Calculated properties

Task: estimate the DFT-r2SCAN result for ordered Ge₀.₂₅Si₀.₇₅ in Cmcm, no. 63.
Answer: VRH shear modulus G 66.35 GPa, E_VRH 160.1 GPa, Poisson's ratio ν_H in the Hill approximation 0.207, hardness (Vickers, empirical estimate) 10.02 GPa and aggregate compressional wave velocity V_P 7.550 km/s

Task: estimate the SevenNet-0 (machine-learned potential) result for Cu₂NiFe₂ in Immm, no. 71.
Answer: VRH shear modulus G 44.84 GPa, E_VRH 122.7 GPa, Poisson's ratio ν_H in the Hill approximation 0.369, aggregate compressional wave velocity V_P 4.997 km/s, transverse elastic wave velocity in the polycrystal 2.279 km/s and elastic-constant Debye temperature T_D 339.4 K

Task: estimate the MACE-MPA-0 (machine-learned potential) result for Nb₂TaHfC₄ in C2/m, no. 12.
Answer: VRH shear modulus G 200.0 GPa, E_VRH 498.8 GPa, Poisson's ratio ν_H in the Hill approximation 0.247, aggregate compressional wave velocity V_P 7.492 km/s, transverse elastic wave velocity in the polycrystal 4.341 km/s and elastic-constant Debye temperature T_D 633.5 K

Q: What does DFT-r2SCAN give for RuGe in Pm3̄m, no. 221?
A: The VRH shear modulus G is 75.89 GPa, the E_VRH is 205.4 GPa, the elastic constant C11 is 433.0 GPa, the elastic constant C12 is 133.2 GPa, the elastic constant C44 is 46.32 GPa and the Poisson's ratio ν_H in the Hill approximation is 0.353.

Q: What does SevenNet-0 (machine-learned potential) give for Li₃PO₄ (trilithium phosphate) in I4/mmm, no. 139?
A: The VRH shear modulus G is 81.55 GPa, the E_VRH is 190.1 GPa, the elastic constant C11 is 252.3 GPa, the elastic constant C12 is 62.53 GPa, the elastic constant C13 is 56.19 GPa and the elastic constant C33 is 94.45 GPa.

Q: What does DFT-PBEsol give for GaAs (gallium(III) arsenide)?
A: The VRH shear modulus G is 43.19 GPa, the E_VRH is 107.2 GPa, the elastic constant C11 is 109.3 GPa, the elastic constant C12 is 49.10 GPa and the elastic constant C44 is 55.00 GPa.
In experiments on it, the shear modulus is 46.6 GPa, the Young's modulus is 116 GPa, the C11 is 118.8 GPa (single crystal, 298 K, adiabatic), the C12 is 53.8 GPa (zinc blende, 300 K) and the C44 is 59.4 GPa (zinc blende, 300 K).

Task: estimate the PET-MAD-S 1.6 (machine-learned potential) result for KAsTe₂ in P4/mbm, no. 127.
Answer: VRH shear modulus G 8.39 GPa, E_VRH 21.55 GPa, elastic constant C11 21.87 GPa, elastic constant C12 12.61 GPa, elastic constant C13 7.26 GPa and elastic constant C33 61.06 GPa

Q: What does SevenNet-l3i5 (machine-learned potential) give for Ni₂PdCo₂ in R3̄m, no. 166?
A: The VRH shear modulus G is 80.87 GPa, the E_VRH is 212.6 GPa, the elastic constant C11 is 321.9 GPa, the elastic constant C12 is 138.0 GPa, the elastic constant C13 is 108.9 GPa and the elastic constant C33 is 360.3 GPa.

Task: estimate the DFT-PBE result for TiSiO₄ (titanium orthosilicate) in F4̄3m, no. 216.
Answer: VRH shear modulus G 25.80 GPa, E_VRH 71.83 GPa, elastic constant C11 133.7 GPa, elastic constant C12 99.78 GPa and elastic constant C44 34.16 GPa

Q: What does PET-OMat-S (machine-learned potential) give for Ga₅PtW₂ in P4/mmm, no. 123?
A: The VRH shear modulus G is 44.10 GPa, the E_VRH is 120.4 GPa, the elastic constant C11 is 204.5 GPa, the elastic constant C12 is 168.2 GPa, the elastic constant C13 is 92.74 GPa and the elastic constant C33 is 229.3 GPa.

Task: estimate the PET-OMat-S (machine-learned potential) result for Mn₂PCl in P3m1, no. 156 (remark: not the ground state; doubtful: it relaxed to a cell whose proportions differ from the given one's by over 8%).
Answer: VRH shear modulus G 10.00 GPa, E_VRH 26.02 GPa, elastic constant C11 27.05 GPa, elastic constant C12 5.80 GPa, elastic constant C13 31.07 GPa and elastic constant C33 93.82 GPa

Task: estimate the PET-OMat-S (machine-learned potential) result for ordered In₀.₅Ga₀.₅P in P3m1, no. 156.
Answer: VRH shear modulus G 37.23 GPa, E_VRH 93.87 GPa, elastic constant C11 116.3 GPa, elastic constant C12 45.33 GPa, elastic constant C13 29.61 GPa and elastic constant C33 147.0 GPa

Task: estimate the PET-MAD-S 1.6 (machine-learned potential) result for B3Al2P3As2 in Imm2.
Answer: VRH shear modulus G 76.58 GPa and E_VRH 186.2 GPa

Task: estimate the DFT-PBE result for InScYN₃ in P3m1, no. 156.
Answer: VRH shear modulus G 95.37 GPa, E_VRH 240.9 GPa, elastic constant C11 327.9 GPa, elastic constant C12 103.0 GPa and elastic constant C13 84.63 GPa

Task: estimate the GFN1-xTB (tight binding) result for ScIn₅N₆ in P31m, no. 157 (at the lattice parameters of In₅AlN₆).
Answer: VRH shear modulus G 27.57 GPa, E_VRH 70.11 GPa, elastic constant C11 98.48 GPa, elastic constant C12 36.66 GPa, elastic constant C13 22.37 GPa and elastic constant C33 101.5 GPa

Q: What does DFT-PBEsol give for ordered Si₀.₅Ge₀.₅ in P6̄m2, no. 187?
A: The VRH shear modulus G is 56.23 GPa, the E_VRH is 137.0 GPa, the elastic constant C11 is 166.8 GPa, the elastic constant C12 is 45.31 GPa and the elastic constant C13 is 29.13 GPa.

Task: estimate the MACE-MPA-0 (machine-learned potential) result for Hf₂ZrBa₃O₉ in P4/mmm, no. 123.
Answer: VRH shear modulus G 92.83 GPa, E_VRH 232.4 GPa, elastic constant C11 296.3 GPa, elastic constant C12 86.28 GPa, elastic constant C13 85.82 GPa and elastic constant C33 295.8 GPa

Task: estimate the GFN1-xTB (tight binding) result for CuPt-ordered Al₀.₅Ga₀.₅As in R3m, no. 160.
Answer: VRH shear modulus G 28.96 GPa, E_VRH 75.08 GPa and energy relative to the Pmn21 phase -2.75 meV per atom

Q: What does rigid-ion Morse (force field) give for ScAlO₃ (scandium aluminate) in R3, no. 146 (R3-ordered, unlike-pair fraction 62%)?
A: The VRH shear modulus G is 97.58 GPa, the E_VRH is 256.8 GPa, the maximum phonon frequency at Γ (simulation cell) is 862.8 cm^-1, the energy relative to the R32 ordering with 75% unlike pairs is -10.18 meV per atom, the Poisson's ratio ν_H in the Hill approximation is 0.316 and the aggregate compressional wave velocity V_P is 9.589 km/s.
In experiments on ScAlO3 (perovskite, Pnma), the shear modulus is 140 GPa (isotropic aggregate) and the longitudinal speed of sound is 10.08 km/s (isotropic aggregate).

Q: What does DFT-PBEsol give for HfGeO4 in C2/m?
A: The VRH shear modulus G is 33.26 GPa, the E_VRH is 92.91 GPa, the Poisson's ratio ν_H in the Hill approximation is 0.397, the aggregate compressional wave velocity V_P is 5.335 km/s and the transverse elastic wave velocity in the polycrystal is 2.208 km/s.

Q: What does PET-MAD-S 1.6 (machine-learned potential) give for ordered Cd₀.₅Zn₀.₅Se in Pmc2₁, no. 26?
A: The VRH shear modulus G is 21.02 GPa, the E_VRH is 55.81 GPa, the Poisson's ratio ν_H in the Hill approximation is 0.327, the aggregate compressional wave velocity V_P is 3.883 km/s, the transverse elastic wave velocity in the polycrystal is 1.967 km/s and the elastic-constant Debye temperature T_D is 222.6 K.

Q: What does DFT-r2SCAN give for AlSc₂N₃ in P3̄m1, no. 164?
A: The VRH shear modulus G is 158.9 GPa, the E_VRH is 386.8 GPa, the elastic constant C11 is 457.4 GPa, the elastic constant C12 is 129.3 GPa and the elastic constant C13 is 93.23 GPa.

Task: estimate the PET-MAD-S 1.6 (machine-learned potential) result for Zn2Sn2P3As in C2.
Answer: VRH shear modulus G 37.08 GPa and E_VRH 93.24 GPa

Task: estimate the PET-MAD-S 1.6 (machine-learned potential) result for TaN (tantalum mononitride) in P6₃mc, no. 186.
Answer: VRH shear modulus G 88.83 GPa, E_VRH 240.3 GPa, elastic constant C11 352.8 GPa, elastic constant C12 213.9 GPa, elastic constant C13 179.5 GPa and elastic constant C33 665.6 GPa
Experimentally, TaN (hcp) has a Young's modulus of 575.6 GPa.

Task: estimate the PET-OMat-S (machine-learned potential) result for La2CoIn5Ga5 in I-4m2.
Answer: VRH shear modulus G 9.66 GPa, E_VRH 26.94 GPa, elastic constant C11 78.71 GPa, elastic constant C12 34.02 GPa, elastic constant C13 22.97 GPa and elastic constant C33 68.37 GPa

Task: estimate the PET-OMat-S (machine-learned potential) result for ordered AlP₀.₅As₀.₂₅Sb₀.₂₅ in Amm2, no. 38.
Answer: VRH shear modulus G 37.10 GPa, E_VRH 93.98 GPa, Poisson's ratio ν_H in the Hill approximation 0.267, hardness (Vickers, empirical estimate) 5.602 GPa, aggregate compressional wave velocity V_P 6.021 km/s and transverse elastic wave velocity in the polycrystal 3.397 km/s

Q: What does DFT-PBEsol give for diamond cubic tin?
A: The VRH shear modulus G is 21.03 GPa, the E_VRH is 53.80 GPa, the elastic constant C11 is 60.77 GPa, the elastic constant C12 is 30.56 GPa, the elastic constant C44 is 26.24 GPa and the Poisson's ratio ν_H in the Hill approximation is 0.279.
As measured, Sn (Fd-3m) has a C11 of 69 GPa (semiconducting form), a C12 of 29 GPa (diamond) and a C44 of 32 GPa (inelastic neutron scattering data). As measured, Sn (I41/amd) has a shear modulus of 20 GPa. As measured, Sn (tetragonal, I41/amd) has a Poisson's ratio of 0.33 (298 K). As measured, Sn (β, I41/amd) has a Young's modulus of 49.9 GPa (293 K).

Q: What does DFT-PBE give for Y4As2Se3 in P-6m2?
A: The VRH shear modulus G is 21.44 GPa, the E_VRH is 57.06 GPa, the elastic constant C11 is 96.62 GPa, the elastic constant C12 is 53.48 GPa, the elastic constant C13 is 23.64 GPa and the elastic constant C33 is 111.5 GPa.

Q: What does DFT-PBE give for Hf₂LaNaO₆ in P4/mmm, no. 123?
A: The VRH shear modulus G is 85.06 GPa, the E_VRH is 218.4 GPa, the elastic constant C11 is 323.8 GPa, the elastic constant C12 is 64.57 GPa and the elastic constant C13 is 99.50 GPa.

Q: What does GFN1-xTB (tight binding) give for ordered AlP₀.₂₅As₀.₇₅ in Pmm2, no. 25?
A: The VRH shear modulus G is 30.50 GPa, the E_VRH is 79.69 GPa, the Poisson's ratio ν_H in the Hill approximation is 0.306, the hardness (Vickers, empirical estimate) is 4.606 GPa, the aggregate compressional wave velocity V_P is 5.582 km/s and the transverse elastic wave velocity in the polycrystal is 2.951 km/s.

Q: What does EAM (force field) give for B2 W₀.₅Mo₀.₅?
A: The VRH shear modulus G is 137.4 GPa, the E_VRH is 356.9 GPa, the elastic constant C11 is 488.1 GPa, the elastic constant C12 is 199.1 GPa, the elastic constant C44 is 132.9 GPa and the Poisson's ratio ν_H in the Hill approximation is 0.299.

Task: estimate the PET-MAD-S 1.6+D3(BJ) (machine-learned potential) result for body-centered tetragonal zinc(II) oxide.
Answer: VRH shear modulus G 32.97 GPa, E_VRH 91.69 GPa, relative energy vs. the sphalerite-type polymorph 29.53 meV per atom, Poisson's ratio ν_H in the Hill approximation 0.391, aggregate compressional wave velocity V_P 5.755 km/s and transverse elastic wave velocity in the polycrystal 2.438 km/s
As measured, ZnO (P63mc) has a Young's modulus of 127 GPa (ceramic, 298 K, extrapolated to zero porosity) and a transverse speed of sound of 3 km/s. As measured, ZnO (wurtzite, P63mc) has a shear modulus of 45 GPa and a Poisson's ratio of 0.35 (single crystal, average computed from measured stiffnesses). As measured, ZnO (zincite, P63mc) has a longitudinal speed of sound of 6.4 km/s.